DFT results

IrPt$_3$Si$_4$ [#6] by PET-OMAD-S (machine-learned potential) → formation energy -0.8 eV/atom
HfTiO4 [I41md] by MACE-MPA-0 (machine-learned potential) → formation energy -3.4 eV/atom [observed: HfTiO4 (orthorhombic alpha-PbO2 type, disordered, Pbcn): formation enthalpy = -2034 kJ/mol (powder, 298 K, oxide-melt solution calorimetry with tabulated oxide enthalpies)]
AgAu [#187] by PBEsol+D3(BJ) (remark: doubtful: it includes the strain energy of another functional's geometry) → formation energy 0.0 eV/atom [observed: Ag0.5Au0.5 (alloy, Fm-3m): formation enthalpy = -0.95 kcal/mol (solid solution)]
AsNb$_2$P$_2$Ta [#8] by MACE-MPA-0 (machine-learned potential) → formation energy -0.8 eV/atom
RuSeTe [#31] by PBE (remark: doubtful) → formation energy -0.4 eV/atom
SnS2 [Fd-3m] by WC (remark: doubtful: it includes the strain energy of another functional's geometry) → formation energy -0.4 eV/atom [observed: SnS2 (P-3m1): formation enthalpy = -40 kcal/mol, or -0.578 eV/atom (298 K)]
chalcopyrite AgGaS2 [I-42d] by r²SCAN → formation energy -0.6 eV/atom [observed: formation enthalpy = -302.8 kJ/mol (298 K, EMF)]
ordered Ge$_{0.5}$Si$_{0.5}$S$_2$ [#82] by PBE → formation energy -0.5 eV/atom
β-indium(II) selenide, 2D sheet, 1L by optB86b-vdW (remark: doubtful: it includes the strain energy of another functional's geometry) → formation energy -0.4 eV/atom
WMoS4 [Pmma], sheet, 1 layer by PBE+D3(BJ) → formation energy -0.9 eV/atom
Al$_4$C$_4$TiV$_7$ [#6] by PET-MAD-S 1.6 (machine-learned potential) → formation energy -0.6 eV/atom
barium hafnium sulfide [#156] by PBEsol → formation energy -1.6 eV/atom
GePdPtSi [#31] by PBEsol → formation energy -0.6 eV/atom
Rb3NaH4 [Pm-3m] by PBE → formation energy -0.1 eV/atom
HfTiGe2Si2 [F222] by r²SCAN → formation energy -0.4 eV/atom
β-gallium monoselenide, 2D sheet, 1L by PBE+D3 (remark: doubtful: it includes the strain energy of another functional's geometry) → formation energy -0.5 eV/atom
ordered GaTe$_{0.125}$Se$_{0.375}$S$_{0.5}$, 2D sheet by SevenNet-0 (machine-learned potential) → formation energy -0.6 eV/atom
ordered In$_{0.5}$Ga$_{0.5}$N [#8] by PET-OMat-S (machine-learned potential) → formation energy -0.2 eV/atom
tetragonal NiZn by SevenNet-0 (machine-learned potential) → formation energy -0.2 eV/atom
ordered SnS$_{0.5}$Se$_{1.5}$ [#8] by TPSS (remark: doubtful: it includes the strain energy of another functional's geometry) → formation energy -0.4 eV/atom
AlPbZr$_4$ [#187] by SevenNet-0 (machine-learned potential) → formation energy -0.3 eV/atom
TiGeSi [C2/c] by PBE → formation energy -0.5 eV/atom
Ba$_2$ScSe$_5$Y [#36] by LDA (remark: doubtful: it includes the strain energy of another functional's geometry) → formation energy -1.9 eV/atom
calcium zirconium trioxide [#74] by SevenNet-l3i5 (machine-learned potential) → formation energy -3.2 eV/atom [observed: CaZrO3 (Pnma): formation enthalpy = -1776 kJ/mol (powder, 298.15 K, hydrofluoric acid solution calorimetry)]
WGeSi [Cmcm] by PW91 (remark: doubtful: it includes the strain energy of another functional's geometry) → formation energy 0.0 eV/atom
Rb2KAsF6 [Fm-3m, No. 225] by SCAN (remark: doubtful: it includes the strain energy of another functional's geometry) → formation energy -2.7 eV/atom
AsClGa$_2$ [#31] by PET-OMat-S (machine-learned potential) (remark: doubtful: the cell's symmetry or starting geometry may have kept it from a lower structure) → formation energy -0.5 eV/atom
Ti7CrCN3 [C2] by MACE-MPA-0 (machine-learned potential) → formation energy -1.0 eV/atom
Zn2Sn2As3P [C2] by MACE-MPA-0+D3(BJ) (machine-learned potential) → formation energy -0.2 eV/atom
Na3LiS4 [P-6m2] by PBE (remark: doubtful: it includes the strain energy of another functional's geometry) → formation energy -0.8 eV/atom
Co$_3$IrNi$_2$ [#164] by PET-OMat-S (machine-learned potential) → formation energy 0.1 eV/atom
Al$_4$BP$_5$ [#8] by PBE → formation energy -0.5 eV/atom